Simulation summary

formula, space group, method, remark, average volume per atom [A^3/atom], observed
rock-salt RbCl, Fm-3m, MS2, -, 35.8, volume 35.63 Å³/atom (diffraction)
Cs2AgVS4, Fddd, r2SCAN0, -, 31.7, volume 30.87 Å³/atom (diffraction)
Bi7O5F11, C2, B3LYP, it relaxed far from the starting structure, 15.7, "volume 14.85 Å³/atom (293 K, diffraction)"
bct indium, -, vdW-DF2, -, 32.9, volume 25.49 Å³/atom (diffraction)
nickel carbonate (NiCO3), R-3c, BEEF-vdW, -, 9.4, volume 8.98 Å³/atom (diffraction)
chalcopyrite silver gallium sulfide, -, BLYP, -, 23.6, volume 21.30 Å³/atom (diffraction)
Ni2NbSn, Fm-3m, r2SCAN+D3, -, 14.3, volume 14.74 Å³/atom (diffraction)
PtHg2, P4/mmm, MS2, -, 21.7, volume 21.33 Å³/atom (diffraction)
LuN, Fm-3m, r2SCANh, -, 13.3, volume 13.53 Å³/atom (diffraction)
CeIn3, Pm-3m, r2SCAN+D4, -, 25.6, volume 25.80 Å³/atom (diffraction)
Co2Al5, P63/mmc, HSEsol, -, 13.1, volume 13.67 Å³/atom (diffraction)
hexaindium heptasulfide (In6S7), P21/m, r2SCAN+D3, -, 22.9, volume 22.86 Å³/atom (diffraction)
delafossite palladium cobaltate, R-3m, vdW-DF2, -, 11.4, -
sodium triborate (NaB3O5), P21/c, HSE06, -, 11.1, volume 11.12 Å³/atom (diffraction)
BaFe2Se3, Pnma, PBE+D3, -, 23.6, "volume 25.21 Å³/atom (300 K, diffraction)"
cubic Laves phase ZrCo2, -, revPBE+D3, -, 13.1, volume 13.89 Å³/atom (diffraction)
dolomite calcium magnesium carbonate, R-3, r²SCAN, -, 10.7, "volume 10.67 Å³/atom (297 K, diffraction)"
stannite-type copper cobalt tin sulfide, -, HSE06+D3, D3 may have made this false, 19.1, volume 19.63 Å³/atom (diffraction)
Tl2S, R3, HSEsol, -, 28.7, volume 28.91 Å³/atom (diffraction)
h-lutetium manganite, P63cm, vdW-DF3-opt2, -, 11.8, "volume 11.96 Å³/atom (293 K, diffraction)"
cubic perovskite thallium manganese chloride, Pm-3m, PBE+U, -, 26.6, -
TiMn2, P63/mmc, AM05, -, 12.2, volume 13.38 Å³/atom (diffraction)
LaOs4Sb12, Im-3, SCAN, -, 23.7, -
gamma-cesium lead iodide, Pnma, vdW-DF3-opt2, it relaxed far from the starting structure, 46.1, "volume 47.46 Å³/atom (295 K, diffraction)"